| compound | symmetry | system | observed | functional | remark | calculated E_g (direct) [eV] |
|---|---|---|---|---|---|---|
| Ga2AlP2As | P3m1 | constrained to the In2AlP2As lattice | - | GW (G0W0 from PBE) | - | 0.533 |
| YSc2InN4 | P2/m | +1% axial strain in the [001] direction | - | PBEsol | - | 0.727 |
| BaAl2HfO6 | R32 | constrained to the BaAl2TiO6 lattice | - | PBEsol | - | 3.171 |
| Pd3Nb2Se8 | Pbam | - | - | TPSS | - | 0.595 |
| AlB5N6 | R3 | - | - | HSE06@PBE | - | 7.046 |
| ZrSi7C8 | P3m1 | - | - | PBEsol | - | 0.976 |
| ordered Sn0.0625Ge0.0625Si0.875 | P-42m | -4.5% axial strain along [100] at fixed cross-section | - | PBE | doubtful: the gap is so narrow that the bands may be crossed or inverted | 0.049 |
| zinc metastannate (ZnSnO3) | R32 | - | ZnSnO3 (R-3): optical gap 3.7 eV (at an unstated temperature, by optical absorption) | WC | - | 1.248 |
| wurtzite-derived zinc silicon nitride | - | pressure: 10 GPa | - | HSE06@PBE | - | 5.556 |
| Al6P5As | P3m1 | +1% biaxial strain in the (0001) plane | - | LDA | - | 2.187 |
| BaPbSn2O6 | P4/mmm | - | - | vdW-DF-C09 | - | 1.549 |
| rock-salt NaBr | Fm-3m | at 6 GPa | NaBr (NaCl structure, Fm-3m) at ambient pressure: band gap 7.5 eV | GW (G0W0 from LDA) | - | 7.160 |